Ca2CdC3N6 in C2/m; r2SCAN meta-GGA; volume: 14.1 Å³/atom
Mg4GaSn in P4/mmm; r2SCAN meta-GGA; lattice constant a: 4.653 Å; lattice constant c: 6.675 Å; density: 3.282 g/cm³; mean distance to the nearest neighbour: 2.830 Å
Ba2HfPtO6 in Fm-3m; r2SCAN meta-GGA; density: 9.007 g/cm³; mean distance to the nearest neighbour: 2.204 Å; lattice constant a: 8.187 Å; mean distance from the Hf site to its 6 nearest neighbours: 2.068 Å
V2Al in Cmcm, +1% biaxial strain in the (010) plane; GAM; density of states within about 0.2 eV of the Fermi level: 0.978 states/eV per atom; energy relative to the unstrained cell: 1.363 meV/atom; mean in-plane stress, positive in tension: 1.574 GPa
Cd4HgSe5 in I-4; r2SCAN meta-GGA; lowest optical phonon at the zone centre (negative if imaginary): 33.74 cm⁻¹; mean lattice thermal conductivity at 300 K: 1.841 W/(m K); lattice thermal conductivity across the c axis at 300 K: 1.894 W/(m K); mean lattice thermal conductivity at 300 K with a single isotope of each element: 1.853 W/(m K)
Hf2CAs in R3m; r2SCAN meta-GGA; density: 11.62 g/cm³; mean distance to the nearest neighbour: 2.423 Å; lattice constant a: 3.428 Å; lattice constant c: 18.70 Å; mean distance from the Hf site to its 3 nearest neighbours: 2.337 Å
Mg2Cd3HgS6 in P3m1; r2SCAN meta-GGA; volume: 24.6 Å³/atom
Ba3Be3As2PH3 in R3; DFT-LDA; volume: 17.1 Å³/atom
half-Heusler ZrRuTe, +0.8% uniaxial strain along [111]; DSH; computed band gap: 1.48 eV
YSI in Pmmn; DD-r2SCANH; computed smallest direct gap: 4.512 eV
ScAgSn in P-6m2, on the lattice of ScAgGa; r2SCAN meta-GGA; resistivity times mean free path, ρλ (in the basal plane): 16.90 10⁻¹⁶ Ω m²; resistivity times mean free path, ρλ (along c): 10.28 10⁻¹⁶ Ω m²
CsRb2CeCl6 in R3; DFT (PBEsol); density: 2.836 g/cm³; mean distance to the nearest neighbour: 2.904 Å; lattice constant a: 8.022 Å; lattice constant c: 20.70 Å; mean distance from the Rb site to its 6 nearest neighbours: 3.290 Å
Rb2TiCl4Br2 in I4/mmm; DFT (PBEsol); bulk modulus: 13 GPa
ordered Cd0.6Mg0.4Se0.2Te0.8 in I-4m2; PBEsol+U; hole mass (harmonic mean over directions): 0.245 m_e
ordered Mg0.8Zn0.2Se in R3m; r2SCAN meta-GGA (remark: without LO-TO splitting); highest zone-center phonon: 336 cm-1
Na2SnGeBr6 in R3; DFT (PBEsol); density: 3.879 g/cm³; mean distance to the nearest neighbour: 2.822 Å; lattice constant a: 7.357 Å; lattice constant c: 19.64 Å; mean distance from the Na site to its 6 nearest neighbours: 2.977 Å
ordered MgS0.4Te0.6 in I-4m2; PBEsol+D3(BJ); hole mass (harmonic mean over directions): 0.538 m_e
Ba2Cu3S5 in Cmmm, +3% biaxial strain in the (001) plane, other dimensions held; r2SCAN meta-GGA; computed band gap: 0.00 eV
WAl in Fd-3m; DFT (PBEsol) (remark: without LO-TO splitting); highest zone-center phonon: 353 cm-1
MgAg2SiSe4 in Pmn21; HSE06 hybrid DFT; computed band gap: 1.93 eV
MgCdZn3S5 in R3m; HISS+SOC; computed band gap: 3.37 eV
YTaSbO in P4/nmm; HSE06 hybrid DFT; computed band gap: 0.00 eV
VW in P-3m1, 3 + 3 superlattice; r2SCAN meta-GGA; density: 13.38 g/cm³; mean distance to the nearest neighbour: 2.593 Å; lattice constant a: 4.381 Å; lattice constant c: 5.257 Å; mean distance from W to its 8 nearest neighbours: 2.669 Å; mean distance from V to its 8 nearest neighbours: 2.660 Å
Sb2Se2Te in R-3m, at 3 GPa; PET-OMAD-S+D3(BJ) (machine-learned potential); volume: 25.0 Å³/atom [lab value: Sb2Se2Te (R3m) at ambient pressure: volume 28.79 Å³/atom (diffraction)]